r2SCAN+rVV10 run on monoclinic K2AsGeH (P21/m, #11) finished: theoretical smallest direct gap = 0.623 eV
hybrid DFT (HSE06) run on coesite (SiO2), +1.6% (010) biaxial strain, out-of-plane dimension fixed finished: theoretical smallest direct gap = 7.577 eV, energy relative to the unstrained cell = 5.057 meV/atom, mean in-plane stress, positive in tension = 4.683 GPa [experiment: unstrained SiO2 (P42/mnm): optical gap 8.75 eV (single crystal, 290 K, optical absorption threshold)]
DFT (PBEsol) run on tetragonal Na3GaI4 (I4/mmm, #139) finished: theoretical smallest direct gap = 1.878 eV
HSE06+D3 run on CO2-III (Cmce, #64), external pressure of 1 GPa finished: theoretical smallest direct gap = 8.969 eV, hole mass (harmonic mean over directions) = 2.616 m_e
DD-r2SCANH run on triclinic C24H12B2N4S4 (P-1, #2) (remark: doubtful: the k-mesh, or the interpolation on it, may be too coarse) finished: theoretical smallest direct gap = 1.621 eV
hybrid DFT (HSE06) run on rhombohedral Y6WO12 (R-3, #148), +2% uniaxial strain parallel to [0001] finished: theoretical smallest direct gap = 4.742 eV, energy relative to the unstrained cell = 3.340 meV/atom, uniaxial stress, positive in tension = 4.027 GPa
LMBJ run on monoclinic SbAs5S3Se6 (Cm, #8), +3% uniaxial strain parallel to [100] finished: theoretical smallest direct gap = 0.949 eV
DD-RSH-CAM run on LaFI2 (R3m) finished: theoretical smallest direct gap = 4.587 eV
hybrid DFT (HSE06) run on monoclinic LiNCO (Pm, #6) finished: theoretical smallest direct gap = 5.724 eV, median energy of the optical transitions = 8.338 eV
hybrid DFT (HSE06) run on RbKMg2BiSb (Aem2) finished: theoretical smallest direct gap = 1.358 eV
DFT (PBEsol) run on trigonal InAl3As2P2 (P3m1, #156) finished: theoretical smallest direct gap = 1.570 eV
B3PW91 run on monoclinic NbAs2 (C2/m, #12), initial structure: C2 (remark: doubtful) finished: theoretical smallest direct gap = 0.685 eV
HSE06+D3 run on cubic Xe (Fm-3m, #225) finished: theoretical smallest direct gap = 7.383 eV, shear modulus (Hill average) = 0.89 GPa, Young's modulus (Hill average) = 2.28 GPa, elastic constant C11 = 2.35 GPa, elastic constant C12 = 1.38 GPa, elastic constant C44 = 1.34 GPa [experiment: Xe (solid, Fm-3m): band gap 9.3 eV (55 K)]
HSEsol run on orthorhombic Ca3YNP2 (Immm, #71) finished: theoretical smallest direct gap = 1.618 eV
GLLB-SC run on monoclinic GeSi7 (Cm, #8), (010)-plane biaxial strain: +1.6% finished: theoretical smallest direct gap = 1.218 eV
GW (G0W0 from HSE06) run on orpiment (As2S3), -1.2% uniaxial strain parallel to [001] finished: theoretical smallest direct gap = 3.305 eV [experiment: unstrained As2S3 (phase not stated): smallest direct gap 2.9 eV (single crystal, 10 K, strong direct-transition edge, optical absorption)]
DFT (r2SCAN) run on Ga3N2P (Cmc21) finished: theoretical smallest direct gap = 2.242 eV
DFT (r2SCAN) run on rhombohedral CdGa4Sb4Se (R3m, #160), (0001)-plane biaxial strain: +0.8% finished: theoretical smallest direct gap = 0.329 eV
hybrid DFT (HSE06) run on rhombohedral CaCdPH (R-3m, #166), cell parameters taken from CaZnPH finished: theoretical smallest direct gap = 2.826 eV
hybrid DFT (HSE06) run on orthorhombic BaCaAl4Se4Te4 (C222, #21), +0.75% uniaxial strain parallel to [010] finished: theoretical smallest direct gap = 3.308 eV
hybrid DFT (HSE06) run on W2Mo2SeTe7 (P3m1), +2% uniaxial strain along [1-100], other dimensions held finished: theoretical smallest direct gap = 0.727 eV, hole mass (harmonic mean over directions) = 1.206 m_e
evGW@r2SCAN run on NaBiCl6 (R-3m) finished: theoretical smallest direct gap = 3.873 eV
DFT (r2SCAN) run on orthorhombic Ga4CO4 (Cmc21, #36) finished: theoretical smallest direct gap = 3.195 eV
HSE06@PBE run on orthorhombic HfSi2O6 (C222, #21), external pressure of 5 GPa finished: theoretical smallest direct gap = 7.039 eV
r2SCAN0 run on tetragonal Lu2NbVO8 (I-4m2, #119) finished: theoretical smallest direct gap = 6.100 eV
hybrid DFT (HSE06) run on CsRbP2O5 (P1) finished: theoretical smallest direct gap = 5.869 eV
DFT-LDA run on K2CdSiTe4 (I-42m) finished: theoretical smallest direct gap = 1.062 eV
hybrid DFT (HSE06) run on rhombohedral Li4CuCl5 (R3m, #160) finished: theoretical smallest direct gap = 3.691 eV
GW (G0W0 from PBE) run on orthorhombic Ge2SSe (Pmn21, #31), (010)-plane biaxial strain: +1.6% finished: theoretical smallest direct gap = 1.702 eV [experiment: unstrained Ge2SSe (alloy, Pnma): smallest direct gap 1.38 eV (polarised absorption and photoreflectance)]
DFT (r2SCAN) run on monoclinic Pb2Te5 (C2/m, #12) finished: theoretical smallest direct gap = 0.909 eV
hybrid DFT (HSE06) run on rhombohedral Hg3Zn2S5 (R3m, #160), (11-20)-plane biaxial strain: +2% finished: theoretical smallest direct gap = 0.870 eV, energy relative to the unstrained cell = 6.093 meV/atom, mean in-plane stress, positive in tension = 2.126 GPa
PBE0 run on monoclinic PdNb2O6 (C2/m, #12), cell parameters taken from CuNb2O6 (remark: doubtful: a missing or small moment may come from starting with too little spin, or none) finished: theoretical smallest direct gap = 2.805 eV